formula  symmetry  system  functional  result  measured
InAl2P3  I-4m2  -  DFT (PBEsol)  ρ 3.296 g/cm3; average nearest-neighbour interatomic distance 2.401 Å; a 3.963 Å; c 16.79 Å; mean bond length between the P site and its 4 nearest neighbours 2.427 Å  -
half-Heusler NiSbSc  F-43m  -  DFT (PBEsol)  ρ 6.806 g/cm3; average nearest-neighbour interatomic distance 2.614 Å; a 6.037 Å; mean bond length between the Sc site and its 4 nearest neighbours 2.614 Å  a = 6.065 Å (MgAgAs type (half-Heusler))
BLuRh3  Pm-3m  -  DFT (PBEsol)  ρ 11.72 g/cm3; average nearest-neighbour interatomic distance 2.232 Å; a 4.123 Å; mean bond length between the Lu site and its 12 nearest neighbours 2.915 Å  a = 4.126 Å (powder)
AuCuPd2Sn  P3m1  -  r2SCAN meta-GGA  ρ 11.01 g/cm3; average nearest-neighbour interatomic distance 2.619 Å; a 4.380 Å; c 5.376 Å; mean bond length between the Cu site and its 8 nearest neighbours 2.805 Å  -
HgZn2SSe2  I-4m2  -  DFT (PBEsol)  ρ 6.198 g/cm3; average nearest-neighbour interatomic distance 2.433 Å; a 4.014 Å; c 17.34 Å; mean bond length between the Hg site and its 4 nearest neighbours 2.632 Å  -
L12 Ir3Nb  -  -  DFT (PBEsol)  ρ 19.00 g/cm3; average nearest-neighbour interatomic distance 2.745 Å; a 3.882 Å; mean bond length between the Nb site and its 12 nearest neighbours 2.745 Å  density = 18.8 g/cm³ (L12), a = 3.893 Å (diffraction)
AlIrNiTi  P4mm  -  DFT (PBEsol)  ρ 10.18 g/cm3; average nearest-neighbour interatomic distance 2.550 Å; a 2.884 Å; c 6.387 Å; mean bond length between the Ir site and its 14 nearest neighbours 2.783 Å  -
zinc-blende CdTe  -  +1% biaxial strain parallel to (001)  DFT (PBEsol)  ρ 5.765 g/cm3; average nearest-neighbour interatomic distance 2.821 Å; d_min(Cd–first shell) 2.821 Å; d_max from Cd to its first coordination shell 2.821 Å; strain perpendicular to the (001) plane -1.358 %  unstrained CdTe (F-43m): density = 5.9 g/cm³ (298 K)